{"formula": "As2GaIn2Sb", "sg": "I-4m2, no. 119", "xc": "PET-MAD-S 1.6 (machine-learned potential)", "stiffness matrix element C44 [GPa]": 35.17, "ν (Hill average)": 0.281, "empirically estimated Vickers hardness [GPa]": 4.090, "polycrystalline longitudinal sound velocity [km s⁻¹]": 4.002, "shear sound speed (polycrystalline) [km s⁻¹]": 2.209, "θD^el [K]": 240.0}
{"formula": "L12 Co3Ti", "case": "(001) biaxial strain, ε∥ = +1.5%, ε⊥ = 0", "xc": "AM05+SOC", "calculated electronic band gap [eV]": 0.0}
{"formula": "AuAl", "sg": "P6/mmm", "xc": "DFT (PBEsol)", "atomic volume [Å^3/atom]": 19}
{"formula": "Al3GaGe2Rb4Si2", "sg": "Imm2, no. 44", "xc": "GW (G0W0 from r2SCAN)", "calculated electronic band gap [eV]": 0.4}
{"formula": "SrIn2S4", "sg": "I422", "xc": "r2SCAN+D3(BJ)-ATM", "directionally averaged hole effective mass (harmonic mean) [m0]": 0.904}
{"formula": "AgCdAsS4", "sg": "I-4", "case": "on the lattice of AgZnAsS4", "xc": "DFT (PBEsol)", "total (electronic + ionic) dielectric constant": 12}
{"formula": "CuGa2LiO4", "sg": "P-6m2, no. 187", "xc": "mBEEF", "remark": "doubtful", "directionally averaged hole effective mass (harmonic mean) [m0]": 6.072}
{"formula": "Al2AsInP2", "sg": "I-4m2, no. 119", "case": "under uniaxial strain of -1.2% in the [110] direction", "xc": "DFT (PBEsol)", "atomic volume [Å^3/atom]": 23}
{"formula": "CNTaV", "sg": "P-6m2, no. 187", "xc": "BLYP", "near-Fermi-level density of states (DOS, window half-width ≈ 0.2 eV) [states/eV per atom]": 0.579, "mean magnitude of the group velocity on the Fermi surface [10⁵ m/s]": 4.193}
{"formula": "Pd5ZnAs", "sg": "P4/mmm", "xc": "DFT-LDA", "atomic volume [Å^3/atom]": 15}
{"formula": "AlLi2Pd", "sg": "F-43m, no. 216", "xc": "DFT (PBEsol)", "remark": "without LO-TO splitting", "highest Γ-point phonon frequency [1/cm]": 438}
{"formula": "SrBi2S4", "sg": "R-3m", "xc": "rVV10", "remark": "without LO-TO splitting", "highest Γ-point phonon frequency [1/cm]": 255}
{"formula": "PdSi3Sr", "sg": "I4mm, no. 107", "xc": "PET-OMAD-S (machine-learned potential)", "isotropic shear modulus μ (Hill approximation) [GPa]": 42.79, "modulus of elasticity (Hill average) [GPa]": 110.8, "stiffness matrix element C11 [GPa]": 129.6, "stiffness matrix element C12 [GPa]": 72.48, "stiffness matrix element C13 [GPa]": 64.79, "stiffness matrix element C33 [GPa]": 143.8}
{"formula": "CaZnCl4", "sg": "I41/a", "xc": "DFT (PBEsol)", "ε∞ (isotropic average)": 3.479, "mean long-wavelength refractive index": 1.865, "ne − no": -0.037}
{"formula": "cubic SeZn", "xc": "PET-MAD-S 1.6 (machine-learned potential)", "direction-averaged lattice contribution to the thermal conductivity at 300 K [W/m-K]": 21.46, "directionally averaged lattice thermal conductivity at 300 K without isotope scattering [W/m-K]": 22.90, "experimental value": "thermal conductivity 19 W/(m K) (300 K)"}
{"formula": "BiP4Sb3Se4", "sg": "P1, no. 1", "case": "keeping the BiSb3P4S4 lattice", "xc": "rVV10", "remark": "without LO-TO splitting", "highest Γ-point phonon frequency [1/cm]": 396}